Computed values

Formula & Space group & Case & Method & Remark & Result & observed \\
\hline
In5Ga2P7 & P1 & In-site Pb (site 3 of 5), on 1 of 10 sublattice sites & TPSS & doubtful: it includes the strain energy of another functional's geometry & substitution energy 1.52 eV & - \\
Cd2SSe & Pmmn & (100) surface, 5.8 Å film & r²SCAN & - & mean distance to the nearest neighbour 2.689 Å; distance between the film's outermost nuclei 4.003 Å; shortest distance between two atoms 2.628 Å & - \\
Ti4C3O & Cmmm & neutral C vacancy (site 1 of 2), 32-atom simulation cell, with respect to the elemental phases & r2SCAN+D3(BJ) & - & formation energy 2.36 eV & - \\
O3-LiMoO2 & - & (10-10) slab, film thickness 8.0 Å & r²SCAN & - & surface energy 1.68 J/m2 & - \\
NbV5Mo2 & I4/mmm & neutral V vacancy (next to 8 V), 32-atom cell & PBEsol+DMFT & - & largest lasting moment of a d shell in the paramagnet 0.589 μB; largest instantaneous moment of a d shell 1.994 μB & - \\
Ag9Cu & P4/m & - & r²SCAN & - & lattice constant a 6.435 Å; lattice constant c 4.040 Å; density 10.27 g/cm³; mean distance to the nearest neighbour 2.831 Å; shortest distance between two atoms 2.816 Å & - \\
orthorhombic CaTiO3 & Pnma & S substituting for O (5-fold site), 1 in 24 & HSE & - & computed widest gap near the Fermi level 3.469 eV; computed gap between filled and empty levels 3.469 eV & undoped CaTiO3 (orthorhombic perovskite, Pnma): band gap = 3.62 eV (powder, 300 K, UV-vis diffuse reflectance) \\
zinc-blende HgSe & F-43m & Hg-site Co, with 12.5% cobalt & MS-B86bl & - & net spin moment of the cell 2.969 μB; largest spin moment on one atom 2.446 μB & - \\
ordered PbSe0.5S0.5 & P4/nmm & Pb-site Ag (next to 1 S and 5 Se), on 1 of 16 sublattice sites & HSE & doubtful & substitution energy 1.46 eV & - \\
Bi2Sb2Ga2Te9 & C2/m & - & rVV10 & - & volume 33.2 Å³/atom & - \\
Cd2SPo & I-42d & (110) slab, film thickness 4.4 Å & GGA-PBEsol & - & electron affinity 3.59 eV & - \\
AsTe2 & P-3m1 & - & PBEsol+D3(BJ) & doubtful & mean Fermi velocity 9.363 10⁵ m/s & - \\
Mg6Cd9Bi2Se13 & P1 & closely spaced dopants & BEEF-vdW & doubtful: it includes the strain energy of another functional's geometry & interaction energy of the pair (negative for attraction) -0.831 eV & - \\
ScBr2I & C2/m & - & HISS & - & computed widest gap near the Fermi level 4.085 eV; computed gap between filled and empty levels 4.085 eV & - \\
MgCd3Te4 & I-42m & neutral O interstitial, 40-atom cell & HSE & - & computed widest gap near the Fermi level 1.981 eV; computed gap between filled and empty levels 1.981 eV & - \\
Hf2TiVN4 & R-3m & - & r²SCAN & - & formation energy -1.69 eV/atom & - \\
NbWS3Te & Pm & neutral S vacancy (site 2 of 3), 36-atom cell, from the pure elements & HSE06+D3(BJ) & doubtful: it includes the strain energy of another functional's geometry & formation energy 3.71 eV & - \\
InSnSe3 & P-31m & sheet, 1 layer & r2SCAN+rVV10 & - & formation energy -0.42 eV/atom & - \\
Zr2NbPd & P4/mmm & - & GGA-PBEsol & - & formation energy -0.35 eV/atom & - \\
La26As13Te11Br2 & P1 & closely spaced dopants & r²SCAN & - & density of states within about 0.4 eV of the Fermi level 0.500 states/eV per atom; interaction energy of the pair (negative for attraction) 0.043 eV & - \\
ordered Sr0.5Ca0.5TaNO2 & Pm & - & LDA & doubtful: it includes the strain energy of another functional's geometry & formation energy -2.79 eV/atom & - \\
epsilon′-FeH & - & (11-20) slab, film thickness 6.5 Å & HSE & - & work function 3.75 eV & - \\
LaAuInGa2 & Imm2 & - & r²SCAN & - & formation energy -0.69 eV/atom & - \\
zinc-blende GaN & F-43m & - & DD-RSH-CAM & - & computed band gap 3.45 eV & band gap = 3.3 eV (zincblende, 0 K, direct) \\